hybrid DFT (HSE06) gives 2H-GaP a calculated band gap of 2.1 eV. In experiments on GaP (P63mc), the band gap is 2.19 eV (nanostructure, film, 10 K, photoluminescence excitation). DFT-PBEsol gives auricupride (Cu3Au) (remark: doubtful) a mean carrier speed at the Fermi energy of 8.245 10⁵ m/s. GLLB-SC gives SnHfMg2O6 in Fm-3m, No. 225 (at 4.5 GPa) a conduction-band effective mass of 0.40 m₀. PET-OMAD-S (machine-learned potential) predicts that GeSiCSn in R3m (+3% shear strain between [1-100] and [11-20]) has a strain energy of 3.151 meV atom⁻¹ and a shearing stress (τ) of 1.853 GPa. WC predicts that Ga3Y2N5 in I4/mmm, No. 139 has a calculated smallest direct gap of 0.415 eV. DFT (r2SCAN) gives AlYN2 in I41/amd, No. 141 a calculated band gap of 1.6 eV. DFT (LDA) gives 1T-SnSe2 a calculated smallest direct gap of 0.614 eV. Measurements on it find a smallest direct gap of 1.62 eV (optical measurement). MS2 predicts that GaCdS2Cl in P2/m, No. 10 (remark: doubtful: it includes the strain energy of another functional's geometry) has a formation enthalpy of -0.6 eV per atom. DFT-PBE predicts that Ga4Pd4ZrSr in P4mm, No. 99 has a formation enthalpy of -0.6 eV per atom. DFT-PBE predicts that Cd4Pt3 in C2/m, No. 12 (-1% biaxial strain in the (001) plane) has a calculated band gap of 0.0 eV. vdW-DF2 gives ordered Hf0.25Ti0.75 in Imm2, No. 44 (+2.4% uniaxial strain along [100], other dimensions held) a calculated band gap of 0.0 eV. DFT-PBE predicts that a sheet of GeBiGaSe4 (on the lattice of GeBiSbSe4) has an ionization energy of 5.6 eV. MACE-MPA-0 (machine-learned potential) predicts that ordered HfS1.5Se0.5 in Imm2, No. 44 has a wavenumber of the lowest-lying optical phonon at the Brillouin zone centre (negative if imaginary) of 43.78 cm^-1. vdW-DF-C09 gives Ga7InP5As3 in Cm, No. 8 a mean atomic volume of 22 Å³/atom. DFT-PBE gives Al2HgSn in Cm (remark: doubtful) a mean carrier speed at the Fermi energy of 10.12 10⁵ m/s. PBE+rVV10L gives Pd4Fe in R-3m, No. 166 (on the lattice of FeCu4) a net magnetic moment μ of 0.7 μB/atom. DFT-PBEsol predicts that Hf2GeSiO8 in I-4, No. 82 (+1.5% uniaxial strain along [100]) has a mean atomic volume of 10 Å³/atom. MS2 predicts that GaInCu2O4 in P-3m1, No. 164 (remark: doubtful: the gap is so narrow that the bands may be inverted) has a conduction-band effective mass of 0.47 m₀. PBE+D3(BJ) gives WMo3S8 in Pmm2 a harmonic average of the effective mass of holes over crystal directions of 0.698 m₀. rSCAN gives Sn2NiPd in Pmn21, No. 31 a density of states within about 0.2 eV of the Fermi energy of 0.256 states/eV per atom. DFT-PBEsol gives TiHgCO in P3m1, No. 156 a mean atomic volume of 15 Å³/atom. DFT (r2SCAN) predicts that MnCo3Ag3O8 in R-3m, No. 166 has a net magnetic moment μ of 0.2 μB/atom. DFT-PBEsol gives magnetite (Fe3O4) in Fd-3m a density of states within about 0.4 eV of the Fermi energy of 0.450 states/eV per atom, a spin polarization near E_F of -74.44 % and a max. atomic spin moment m_s of 3.357 μB. When Fe3O4 (Fd-3m) is measured, the ordered moment is 3.82 μB (single crystal, for Fe, 298 K, A (tetrahedral) site, 1.2% Ti, room temperature uncertain). RPBE predicts that cubic ZrN has a density of states within about 0.2 eV of the Fermi energy of 0.342 states/eV per atom and a mean carrier speed at the Fermi energy of 10.04 10⁵ m/s. DFT (r2SCAN) predicts that Ti2LaKO6 in I-42m, No. 121 (on the lattice of KLaZr2O6) has a calculated smallest direct gap of 1.965 eV. MACE-MPA-0 (machine-learned potential) predicts that NbSe2F in Amm2, No. 38 (at 6 GPa) has a mean atomic volume of 24 Å³/atom. PET-OMAD-S (machine-learned potential) predicts that SnMgN2 in R3m, No. 160 has a mean atomic volume of 14 Å³/atom. vdW-DF-cx gives hexagonal CdS (+1% biaxial strain in the (10-10) plane) a wavenumber of the lowest-lying optical phonon at the Brillouin zone centre (negative if imaginary) of 32.76 cm^-1. DFT (r2SCAN) predicts that Pt2SnTaTe8 in P2/m, No. 10 (remark: doubtful: it relaxed to a cell whose proportions differ from the given one's by over 8%) has a mean atomic volume of 29 Å³/atom. DFT-PBEsol gives ordered Si0.5Ge0.5 in P21/m, No. 11 (+1.2% biaxial strain in the (001) plane) a calculated smallest direct gap of 0.429 eV. PET-MAD-S 1.6 (machine-learned potential) predicts that Cd5S2Se2Te in I-4m2 (at 0.5 GPa) has a mean atomic volume of 28 Å³/atom. GFN1-xTB (tight binding) predicts that Al4NPAs2 in Cm has a mean atomic volume of 19 Å³/atom.